DFT results

- chalcopyrite ZnSiP$_2$ in I$\bar{4}$2d, #122: r²SCANh (remark: of the electrons alone, at long wavelengths) index of refraction (n) 2.99, birefringence Δn 0.00975; vs measured: refractive index 3.31 (at 600 nm, in the basal plane, 300 K), size of the birefringence 0.0065 (at 2066 nm, 77 K)
- rutile MnF2 in P42/mnm, on the r2SCAN+D4 structure: HSE06 (remark: on the structure from r²SCAN+D4, of the electrons alone, at long wavelengths) index of refraction (n) 1.52, birefringence Δn 0.0257; vs measured: refractive index 1.476 (rutile, single crystal), size of the birefringence 0.029 (at 632 nm)
- zinc-blende ZnSe in F$\bar{4}$3m, #216: B3LYP (remark: of the electrons alone, at long wavelengths) index of refraction (n) 2.50, birefringence Δn 0.000; vs measured: refractive index 2.6 (cubic, single crystal, at 633 nm)
- cubic Sc2O3 in Ia-3: r²SCAN+D3 (remark: of the electrons alone, at long wavelengths) index of refraction (n) 2.06, birefringence Δn 0.000; vs measured: refractive index 1.9943 (cubic, at 589 nm)
- 2H-SnS2 in P-3m1, on the r2SCAN+rVV10 structure: r²SCAN+rVV10 with independent particles and HSE06's gap, at 589 nm index of refraction (n) 2.84, birefringence Δn 0.105; vs measured: refractive index 2.72 (CdI2 type, single crystal, at 2100 nm, in the basal plane, 300 K, reflectivity), size of the birefringence 0.69 (CdI2 type, single crystal, at 690 nm)
- CsCl-type CsI: r²SCAN0 (remark: of the electrons alone, at long wavelengths) index of refraction (n) 1.73, birefringence Δn 0.000; vs measured: refractive index 1.84 (emission peak 420 nm)
- diopside (CaMgSi2O6) in C2/c: r²SCANh (remark: of the electrons alone, at long wavelengths) index of refraction (n) 1.67, birefringence Δn 0.0341; vs measured: refractive index 1.67 (diopside, at 589 nm, anisotropic crystal), size of the birefringence 0.03 (diopside, single crystal, at 589 nm, natural mineral, gamma minus alpha)
- tetragonal KN$_3$: PBE0 (remark: of the electrons alone, at long wavelengths) index of refraction (n) 1.55, birefringence Δn 0.217; vs measured: size of the birefringence 0.14 (at 589 nm, approximate value)
- rock-salt AgBr in Fm-3m: r2SCAN (remark: of the electrons alone, at long wavelengths) index of refraction (n) 2.28; vs measured: refractive index 2.2 (infrared)
- BaEr$_2$ZnO$_5$ in Pnma, #62: LDA (remark: of the electrons alone, at long wavelengths) index of refraction (n) 2.15, birefringence Δn 0.0218
- 3C-SiC in F$\bar{4}$3m, #216: HSE06+D3 (remark: of the electrons alone, at long wavelengths) index of refraction (n) 2.51, birefringence Δn 0.000; vs measured: refractive index 2.63 (β, at 589 nm); SiC (6-layer polytype, P63mc): size of the birefringence 0.043 (at 589 nm, Thibault's sodium-light value)
- rock-salt NaI, based on the r²SCAN-rVV10 crystal structure: r²SCAN+rVV10 with independent particles and HSE06's gap, at long wavelengths index of refraction (n) 1.85, birefringence Δn 0.000; vs measured: refractive index 1.85 (emission peak 415 nm)
- trigonal Se in P3$_2$21, #154: PBE+D3 (remark: of the electrons alone, at long wavelengths) index of refraction (n) 4.62, birefringence Δn 0.984; vs measured: refractive index 2.79 (single crystal, at 1060 nm, in the basal plane, 293 K), size of the birefringence 1.04 (trigonal)
- Ba$_2$TiGe$_2$O$_8$ in Cmm2, #35: HSE06 (remark: of the electrons alone, at long wavelengths) index of refraction (n) 1.76, birefringence Δn 0.0169
- LiH in Fm-3m, on the r2SCAN+D4 structure: r2SCAN (remark: of the electrons alone, at long wavelengths) index of refraction (n) 1.98, birefringence Δn 0.000; vs measured: refractive index 1.9847 (at 589.2 nm, 298 K, prism refraction)
- chalcopyrite-type ZnSnP$_2$, using the r²SCAN-relaxed structure: PBEsol (remark: on the structure from r²SCAN, of the electrons alone, at long wavelengths) index of refraction (n) 3.54, birefringence Δn 0.00361
- tetragonal CaWO$_4$: PBE+D3 (remark: of the electrons alone, at long wavelengths) index of refraction (n) 1.95, birefringence Δn 0.0165; vs measured: refractive index 1.92 (scheelite, at 589 nm, mean index), size of the birefringence 0.016 (scheelite, at 589 nm, natural)
- wurtzite CdSe in P6$_3$mc, #186: PBE0 (remark: of the electrons alone, at long wavelengths) index of refraction (n) 2.43, birefringence Δn 0.0154; vs measured: refractive index 2.65 (bulk), size of the birefringence 0.019 (wurtzite, single crystal)
- BaGa$_2$Si$_2$O$_8$ in C2/c, #15: PBEsol (remark: of the electrons alone, at long wavelengths) index of refraction (n) 1.70, birefringence Δn 0.0169
- orthorhombic CuGeO$_3$, at the r2SCAN+U+rVV10 geometry: PBEsol (remark: on the structure from r²SCAN+U+rVV10, of the electrons alone, at long wavelengths) index of refraction (n) 2.47, birefringence Δn 0.726
- Sr$_2$InNbO$_6$ in P2$_1$/c, #14, at the r2SCAN+D4 geometry: r2SCAN (remark: of the electrons alone, at long wavelengths) index of refraction (n) 2.08, birefringence Δn 0.00930
- BaCuB$_2$O$_5$ in C2, #5, based on the r²SCAN-rVV10 crystal structure: HSE06 (remark: on the structure from r²SCAN+rVV10, of the electrons alone, at long wavelengths) index of refraction (n) 1.72, birefringence Δn 0.179
- rock-salt RbBr in Fm$\bar{3}$m, #225: r²SCAN+rVV10 (remark: of the electrons alone, at long wavelengths) index of refraction (n) 1.57, birefringence Δn 0.000; vs measured: refractive index 1.6 (at 351 nm)
- weissbergite (TlSbS$_2$): PBE0 (remark: of the electrons alone, at long wavelengths) index of refraction (n) 2.70, birefringence Δn 0.593
- ZnAl$_2$O$_4$ spinel: LDA (remark: of the electrons alone, at long wavelengths) index of refraction (n) 1.85, birefringence Δn 0.000; vs measured: refractive index 1.8 (gahnite, at 589 nm, approximate value)
- langasite-type Sr$_3$Ga$_3$TaSi$_2$O$_{14}$: LDA (remark: of the electrons alone, at long wavelengths) index of refraction (n) 1.87, birefringence Δn 0.0708
- Li$_2$SO$_4$·H$_2$O in P2$_1$, #4, using the r²SCAN-relaxed structure: r²SCAN with independent particles and HSE06's gap, at 589 nm index of refraction (n) 1.51, birefringence Δn 0.0188; vs measured: refractive index 1.477 (powder, at 589 nm, middle principal value, grain immersion in white light), size of the birefringence 0.024 (single crystal, at 1064 nm)
- chalcopyrite CuGaS2 in I-42d, on the r2SCAN+D4 structure: r2SCAN (remark: of the electrons alone, at long wavelengths) index of refraction (n) 2.72, birefringence Δn 0.00924; vs measured: refractive index 2.67 (chalcopyrite), size of the birefringence 0.0057 (ne < no)
- geikielite (MgTiO$_3$) in R$\bar{3}$, #148: LDA (remark: of the electrons alone, at long wavelengths) index of refraction (n) 2.18, birefringence Δn 0.293; vs measured: refractive index 2.19 (geikielite (hexagonal), mean index)
- BiTeI in P3m1, #156: r²SCANh (remark: of the electrons alone, at long wavelengths) index of refraction (n) 3.03, birefringence Δn 0.884
- double perovskite Ca$_2$InNbO$_6$: PBE (remark: of the electrons alone, at long wavelengths) index of refraction (n) 2.19, birefringence Δn 0.0311
- HgIn$_2$Te$_4$ in I$\bar{4}$2m, #121, based on the r²SCAN-rVV10 crystal structure: r²SCAN+rVV10 with independent particles and r²SCAN+rVV10's gap (remark: at long wavelengths) index of refraction (n) 3.24, birefringence Δn 0.0314